According to r2SCAN+U, orthorhombic perovskite sodium nickel fluoride has a volume of 11.3 Å³ per atom. When it is measured, the volume is 11.42 Å³/atom (293 K, diffraction).

At the r²SCAN level, U2CN (space group R-3m) shows a volume of 15.2 Å³ per atom.